1. trigonal SrBePH [P3m1]: PBEsol elastic constant C13 32.41 GPa, elastic constant C33 105.4 GPa, elastic constant C44 61.54 GPa, VRH Poisson's ratio 0.177, longitudinal sound velocity vl (polycrystalline) 6.342 km s⁻¹, transverse acoustic velocity vT in polycrystalline form 3.973 km s⁻¹
2. monoclinic Ta2O5 [C2/m], +1% (100) biaxial strain: PBEsol E_strained − E_unstrained 1.510 meV/atom, mean in-plane stress σ∥ (positive = tensile) 1.342 GPa
3. trigonal Ta3Zr2CN4 [P3m1]: r2SCAN average DOS within approximately ±0.2 eV of the Fermi level 0.515 states/eV per atom
4. rhombohedral Ca2BiSbO6 [R3]: GW (G0W0@PBEsol) calculated energy gap 3.81 eV
5. zincblende BP, +2% [110] uniaxial strain: BLYP E_strained − E_unstrained 5.208 meV/atom, uniaxial stress (tension positive) 6.764 GPa
6. monoclinic ZrTiZn10 [C2/m]: PBEsol average DOS within approximately ±0.4 eV of the Fermi level 0.418 states/eV per atom, isotropic shear modulus μ (Hill approximation) 53.60 GPa, Young's modulus (Voigt–Reuss–Hill average) 137.4 GPa, ω_max(Γ) of the simulation cell 255.2 cm⁻¹, ΔE_mix vs. Cmmm TiZn5 and Cmmm ZrZn5 6.066 meV/atom, VRH Poisson's ratio 0.281
7. tetragonal Sc3ZrAs2 [P-4m2], fixed Sc3ZrSb2 cell: LDA calculated energy gap 0.00 eV
8. BaMgO2 [P3121]: PBEsol low-frequency dielectric constant 13.1
9. cubic Bi2Ir [Fm-3m]: optB88-vdW lowest Γ-point phonon frequency excluding acoustic modes (imaginary reported as negative) 104.9 cm⁻¹
10. K3Sc3Se2STe3 [Cm], +1.6% uniaxial strain along [100], other dimensions held: r²SCAN+SOC calculated energy gap 0.99 eV
11. WNi4 [I4/m]: PBEsol average DOS within approximately ±0.4 eV of the Fermi level 0.997 states/eV per atom, isotropic shear modulus μ (Hill approximation) 107.2 GPa, Young's modulus (Voigt–Reuss–Hill average) 283.2 GPa, elastic constant C11 372.6 GPa, elastic constant C12 194.0 GPa, elastic constant C13 224.0 GPa; vs lab value: WNi4 (alloy, Fm-3m): Young's modulus = 253 GPa (film, nanoindentation)
12. tetragonal In4NP3 [P-4m2]: GFN1-xTB (tight binding) V/N 24.1 Å3/atom
13. tetragonal LaYH4 [P4/nmm], 2/2 superlattice: SevenNet-l3i5 (machine-learned potential) formation enthalpy -0.65 eV per atom
14. Ti3Co2Cu [P4/mmm]: r2SCAN unit-cell edge length a 3.012 angstrom, c lattice constant 9.064 angstrom, volumetric mass density 6.563 g/cm³, mean distance to the closest neighbouring atom 2.599 angstrom, Cu–neighbour distance averaged over the 14 closest atoms 2.803 angstrom
15. In4AlSb5 [Imm2]: PET-MAD-S 1.6 (machine-learned potential) (remark: without LO-TO splitting) maximum zone-center phonon frequency (no LO-TO splitting) 300 cm⁻¹
16. tetragonal Zr3Pt3Ge2C [I-4m2]: rev-vdW-DF2 formation enthalpy -0.48 eV per atom